Calculated properties

Ag4Co3IrTe8 (R-3m) by hybrid DFT (HSE06) (remark: doubtful) => calculated direct band gap 0.900 eV
Re₂S₂SeTe, freestanding sheet by DFT (r2SCAN) => calculated bandgap energy 0.0 eV
monoclinic C₁₆H₈Br₂As₂O₂ (P2₁/c, No. 14) by HSE06+D3 (remark: doubtful: the cells may differ in a second way, such as a distortion that only some of them made, so their differences needn't come from the stated change) => lowest optical phonon frequency at Γ (imaginary shown as negative) -71.49 cm⁻¹
rhombohedral ZrVCN (R3m, No. 160) by optB88-vdW => D(E) averaged from about 0.2 eV below to about 0.2 eV above EF 0.472 states/eV per atom, Fermi-surface average of vF 3.829 10⁵ m/s
orthorhombic SnZrLi₈O₈ (Amm2, No. 38) by DFT (PBEsol) => calculated direct band gap 3.224 eV
rhombohedral Pt (R3̄m, No. 166), ε_biax = -2% in the (0001) plane by MEAM (force field) => volume per atom 15 A^3/atom; vs measured: unstrained Pt (Fm-3m): volume = 15.08 Å³/atom (diffraction)
monoclinic Tl₂S₅ (C2/m, No. 12) by PET-MAD-S 1.6 (machine-learned potential) => volume per atom 25 A^3/atom; vs measured: Tl2S5 (P212121): volume = 25.97 Å³/atom (diffraction)
tetragonal NiRu₄Nb₃ (I4/mmm, No. 139) by DFT (PBEsol) => formation enthalpy -0.2 eV/atom
monoclinic Al₂W₃Mo₂Ta (C2, No. 5), ε_biax = -1.5% in the (001) plane by DFT (PBEsol) => D(E) averaged from about 0.2 eV below to about 0.2 eV above EF 0.290 states/eV per atom, strain energy per atom 12.39 meV/atom, mean biaxial stress (tension positive) -8.702 GPa
hexagonal Sn₂In₃PtSr₃ (P6̄2m, No. 189), -0.5% uniaxial strain parallel to [0001] by DFT (r2SCAN) => unit-cell edge length a 7.829 Å, c lattice constant 4.706 Å, density 6.912 g/cm3, avg. NN distance rNN 3.059 Å, shortest bond length from Pt to its first coordination sphere 2.960 Å, longest Pt–neighbour distance in the first coordination sphere 3.164 Å
cubic FeLaO₃ (Pm3̄m, No. 221), lattice parameters set to LaAlO₃ values by DFT (r2SCAN) => magnetization M 0.7 μB per atom; vs measured: unstrained FeLaO3 (orthorhombic perovskite, Pnma): saturation moment per atom = 0.0088 μB (single crystal, in a saturating field, weak ferromagnetic moment of canted antiferromagnet, bulk)
β-BeO, ε_biax = -1% in the (001) plane by Tersoff (force field) => lowest optical phonon frequency at Γ (imaginary shown as negative) 170.2 cm⁻¹